Simulation summary

crystal & space group & system & functional & remark & result & observed \\
\hline
Ge7Si & #35 & ε_biax = +2% in the (001) plane & GFN1-xTB (tight binding) & - & volume 24.6 Å³/atom & - \\
rock-salt titanium nitride & #225 & - & PBEsol & - & energy of formation -1.91 eV/atom & formation enthalpy -338 kJ/mol (rock-salt (B1), 293 K) \\
Ti4CN3 & #65 & biaxially strained by +2% in the (001) plane, cell otherwise fixed & GFN1-xTB (tight binding) & - & energy relative to the unstrained cell 13.74 meV/atom; mean in-plane stress, positive in tension 10.29 GPa & - \\
rock-salt indium nitride & - & - & PBE & without LO-TO splitting & top optical phonon 251 cm-1 & InN (F-43m): highest zone-centre phonon 457 cm⁻¹ (film, Raman scattering) \\